Computed values

Zr6Ti2Re (3 1 -1) [C2/m, monoclinic] | r²SCAN | work function Φ 3.9 eV
TiMo2N2 [R-3m] | vdW-DF-cx | net magnetic moment μ 0.0 μ_B/atom
Se3S [P3121], temperature: 600, bands: hse06, doping: 19 | Boltzmann transport with scattering in proportion to the density of states (r2SCAN's bands fitted to HSE06's, with spin-orbit coupling) | thermoelectric power for 10¹⁹ electrons/cm³ at 600 K in the DOS scattering model -268 uV/K | S (p = 10¹⁹ cm⁻³, T = 600 K, 1/τ ∝ DOS) 440 uV/K
MnCo2Al3 [P4/mmm] | r²SCAN | volume 12 Å³ per atom
Li2NiSnO4 [P4122, tetragonal], temperature: 300 | Boltzmann equation in r2SCAN+U (remark: without scattering by spins) | average lattice thermal conductivity at 300 K (r2SCAN+U) 3.92 W/(m·K) | κ_lat along the lowest-conductivity axis (T = 300 K, BTE, r²SCAN+U) 3.58 W/(m·K) | lattice thermal conductivity anisotropy κ_max/κ_min at 300 K (r2SCAN+U, BTE) 1.29
ordered Mg0.25Cd0.25Zn0.5As [P21, monoclinic] | HSE06, on the structure from r2SCAN | ε∞ (HSE06) 14.05
Mg3B4O [R-3m, rhombohedral] | linear response in r2SCAN | λ 0.67
LiMg2AlSe4 [I-42m, tetragonal] | HSE06 | net magnetic moment μ 0.0 μ_B/atom
Sr2AlSbO6 [Fm-3m, cubic] | r²SCAN | mass per unit volume 5.94 g/cm^3 | decomposition energy (negative if stable) -28 meV/atom | atomisation energy per atom 5.46 eV atom⁻¹
Pd3SnO8 [Pm, monoclinic] | r²SCAN | r2SCAN phonon thermal conductivity in the a direction at 300 K from Boltzmann transport theory 20.39 W/(m·K) | lattice thermal conductivity along the b axis at 300 K (BTE, r2SCAN) 67.94 W/(m·K) | c-axis lattice thermal conductivity at 300 K from the Boltzmann transport equation with r2SCAN 23.53 W/(m·K) | phonon MFP at 50% of cumulative κL at 300 K from the Boltzmann transport equation with r2SCAN 96.5 nm | isotopically pure average lattice thermal conductivity at 300 K (r2SCAN, BTE) 39.67 W/(m·K) | relative weight of four-phonon processes in the scattering of heat-conducting phonons at 300 K (r2SCAN Boltzmann transport) 3.7 %
Al2O (1 1 3) [Fmmm, orthorhombic] | r2SCAN+rVV10 | work function Φ 4.6 eV
2H-MoTe2 [P63/mmc], temperature: 300 | Boltzmann equation in r2SCAN+rVV10 | average lattice thermal conductivity at 300 K (r2SCAN+rVV10) 18.05 W/(m·K) | κ_lat along the lowest-conductivity axis (T = 300 K, BTE, r²SCAN) 2.31 W/(m·K) | max-to-min anisotropy ratio of the phonon thermal conductivity at 300 K from r²SCAN BTE calculations 11.20 | ⟨Γ/ω⟩ (phonon BTE, r2SCAN, 300 K) 0.39 % | Wigner coherence term as a fraction of the total lattice thermal conductivity at 300 K (r2SCAN, Boltzmann transport) 0.13 % [measured: thermal conductivity = 19 W/(m K) (single crystal, in the basal plane, 300 K, beam-offset TDTR)]
Ba3BiN [R-3m, rhombohedral], temperature: 600, bands: hse06, carriers: holes, doping: 19 | phonons at Γ and the response to a field (r2SCAN+rVV10) | AMSET input static dielectric constant ε0 37.8 | effective polar phonon frequency in energy units 23 meV
AlSb, temperature: 300, mass of: Al, mass: 50.0 | Boltzmann equation in r2SCAN+rVV10, with Al's mass set to 50 | Tr(κph)/3 at T = 300 K from the phonon Boltzmann equation at the r2SCAN level, with one atomic species assigned a different mass 59.68 W/(m·K) | maximum directional κL at 300 K from the r2SCAN phonon Boltzmann transport equation with one element's mass modified 59.68 W/(m·K) | smallest principal component of the lattice thermal conductivity tensor at 300 K from the Boltzmann transport equation with r²SCAN and a modified mass for one element 59.68 W/(m·K) | ratio of κph along the most conductive direction to that along the least conductive at 300 K with one element assigned a different mass (Boltzmann transport, r²SCAN meta-GGA) 1.00 | direction-averaged κL at 300 K without isotope scattering (r2SCAN phonon BTE, modified atomic mass for one element) 60.91 W/(m·K) | r²SCAN BTE mode-averaged phonon linewidth normalized by frequency at 300 K with mass substitution on one element 0.27 %
Sr4HgMn2O9 [P321, trigonal], temperature: 300 | r2SCAN+U | Γ_4ph/Γ_total of heat-carrying phonons at 300 K (r2SCAN+U, BTE) 7.9 % | mean free path at which the normalized cumulative κph reaches 0.5 at 300 K in r²SCAN+U BTE calculations 19.1 nm
PdBr2 [R-3, rhombohedral] | HSE06 | computed band gap 2.4 eV
LaAlN2 [P212121, orthorhombic] | r²SCAN | computed band gap 2.5 eV
TbB3O6 [Ibam, orthorhombic] | r2SCAN, quasi-harmonic to first order | αV/3 at 300 K (r2SCAN) 3.7 10⁻⁶/K | r²SCAN mean coefficient of linear thermal expansion (CLTE) between 300 and 1000 K 5.1 10⁻⁶/K | mode-averaged Grüneisen parameter at 300 K calculated with the r²SCAN functional 0.70 | r2SCAN thermal pressure coefficient at 300 K 1.66 MPa/K | linear thermal expansion coefficient along the a axis at 300 K (r2SCAN) 12.4 10⁻⁶/K | coefficient of thermal expansion αb in the b direction at 300 K calculated with r2SCAN -3.5 10⁻⁶/K
BaIr2 [Fd-3m, cubic] | r²SCAN | mass per unit volume 14.19 g/cm^3 | atomisation energy per atom 5.55 eV atom⁻¹ | N(EF) 0.695 per eV per atom
TlCd4O4 (1 1 0) [I4/m, tetragonal] | PBEsol | surface energy 0.5 J m⁻²
Hg4As6O11 [C2/c] | Meep, on r2SCAN+rVV10 with the gap of HSE06 | extinction ratio of the wire-grid polariser at a wavelength of 193 nm 33.2 dB | WGP transmission T (λ = 193 nm) 29 %
Ba6Hf5TiO18 [C2/m, monoclinic] | r²SCAN | r2SCAN high-frequency relative permittivity 4.56
Mg5Al16O3 [I4mm] | r²SCAN | ΔEf -0.7 eV atom⁻¹
W2Re2C [P-3m1, trigonal] | r²SCAN | bulk modulus B 349 GPa